With LDA, we obtain for CrAl5 (space group P6322) (on the lattice of MoAl5) a DOS near E_F (about ±0.4 eV) of 0.319 states/eV per atom. Calculations on InGa4As5 (space group Imm2) with HLE16 yield a hole effective mass (harmonic mean over directions) of 0.093 mₑ. Calculations on ordered Sc0.25Al0.75N (space group Pm) (+1% (100) biaxial strain) with vdW-DF2 yield an E_strained − E_unstrained of 2.384 meV/atom and an avg. in-plane stress (+ = tension) of 3.270 GPa. With HSE06, we obtain for ScTaB4 (space group Immm) a DOS near E_F (about ±0.2 eV) of 0.105 states/eV per atom. With PBEsol, we obtain for Rb2NaRhH6 (space group P-3m1) an electron effective mass of 0.97 mₑ. Calculations on PtTe (space group R-3m) (-1.6% (0001) biaxial strain) with r2SCAN+D3(BJ) (remark: without LO-TO splitting) yield a highest phonon wavenumber at q = 0 (without LO–TO splitting) of 182 cm^-1. In experiments on PtTe (R-3m), the highest zone-centre phonon is 185.1 cm⁻¹ (film, Raman). With r2SCAN, we obtain for Ti2InN (space group R-3m) a room-temperature resistivity of 41.0 μΩ·cm. Calculations on WRuCoNi (space group Pmmm) with HSE06 (remark: doubtful) yield a lowest optical-branch frequency at the BZ center (negative for an imaginary mode) of 140.4 cm^-1.